Zn3Cd4S6Se in R3m, at 2 GPa; HSE; lowest optical phonon frequency at Γ (imaginary shown as negative) 24.55 cm-1
CrTi2 in Cmcm; r²SCAN; a 3.068 Å; b lattice parameter 12.82 Å; length of lattice vector c 4.593 Å; density ρ 5.430 g/cc; mean nearest-neighbour (NN) spacing 2.455 Å; shortest Ti–neighbor distance in the first coordination shell 2.450 Å
PtSSe in C2/m, -1.2% biaxial strain in the (100) plane; rev-vdW-DF2 (remark: without LO-TO splitting); ω_max(Γ) 334 cm-1
Al3PdY3Si2 in P-62m; HSE; K_0 100 GPa
Cu2Ga2TeS3 in C2; GGA-PBEsol (remark: doubtful); average electronic part of the relative permittivity 10.49; zero-frequency electronic refractive index (directional average) 3.240
B2 CoAl in Pm-3m, +4.5% shear strain between [001] and [110]; DFT-LDA; lowest optical phonon frequency at Γ (imaginary shown as negative) 318.4 cm-1
WCdBa2O6 in I4/m; MS-PBEl; formation energy from the elements -2.3 eV per atom
Sn2PbFe3 in P6/mmm; GGA-PBEsol (remark: not the ground state); elastic constant C13 50.46 GPa; elastic constant C33 203.2 GPa; elastic constant C44 53.96 GPa; maximum atom-resolved spin moment 1.976 μB; isotropic Poisson ratio (VRH) 0.274; longitudinal sound velocity v_l (polycrystalline) 4.395 km s⁻¹
BiSnIn in F-43m; SOGGA; calculated energy band gap 0.0 eV
GaYF6 in Fm-3m; r²SCAN+D3(BJ)-ATM; static relative permittivity 6
Cd2CaK2Te4 in C2/m; HSE; calculated smallest direct gap 2.094 eV; directional harmonic mean hole mass ⟨1/m_h*⟩⁻¹ 0.561 m₀
ZnTe in F-43m, +4.5% shear strain between [001] and [110]; DFT-LDA; calculated smallest direct gap 1.116 eV; vs expt.: unstrained ZnTe (F-43m): band gap = 2.26 eV
InCaSeS in R3m; PET-MAD-S 1.6 (machine-learned potential); VRH shear modulus G 27.28 GPa; VRH Young's modulus 68.88 GPa; elastic constant C11 76.32 GPa; elastic constant C12 26.95 GPa; elastic constant C13 36.21 GPa; elastic constant C33 86.50 GPa
ordered MgS0.4Te0.6 in I-4m2; SCAN+rVV10 (remark: doubtful); directional harmonic mean hole mass ⟨1/m_h*⟩⁻¹ 0.599 m₀
CuCs3F6 in P-1, at 6 GPa; HSE; V/N 18 A^3/atom
Al2PdHf in P4/mmm, on the lattice of HfPdGa2; HISS; mean density of states in a window of roughly ±0.2 eV centred on E_F 0.306 states/eV per atom; mean Fermi speed 8.110 10⁵ m/s